Benchmark for Na2Mn3Cl8 (R-3m)

Lattice constant c
- calculated, r²SCAN: 19.55 Å
- calculated, GGA-PBEsol: 19.49 Å
- expt.: 19.591 Å (diffraction)